We ran MACE-MPA-0 (machine-learned potential) on Au3NiSn4 (space group Pmma) and found that its formation energy is -0.2 eV atom⁻¹.
We ran rigid-ion Morse (force field) on akimotoite (MgSiO3) (space group R-3) and found that its Voigt–Reuss–Hill shear modulus is 76.77 GPa, its Young's modulus E in the Hill approximation is 202.9 GPa, its stiffness matrix element C11 is 361.7 GPa, its stiffness matrix element C12 is 154.0 GPa, its stiffness matrix element C13 is 81.90 GPa and its stiffness matrix element C33 is 353.9 GPa. Experiment gives MgSiO3 (R-3) a shear modulus of 132 GPa (akimotoite), a C11 of 457 GPa (single crystal, Brillouin spectroscopy at room conditions), a C12 of 168 GPa (ilmenite, single crystal), a C13 of 78 GPa (single crystal, Brillouin spectroscopy at room conditions) and a C33 of 382 GPa (ilmenite structure, 298 K). Experiment gives MgSiO3 (phase not stated) a Young's modulus of 90 GPa (ceramic).
We ran PBE on tantalum niobium vanadium nitride (TaNbVN3) (space group No. 174) (-3% biaxial strain parallel to (0001)) and found that its atomic volume is 10 Å^3/atom.
When magnesium manganese oxide (MgMn3O7) (space group No. 148) is calculated with PBE+U, the atomic volume is 11 Å^3/atom.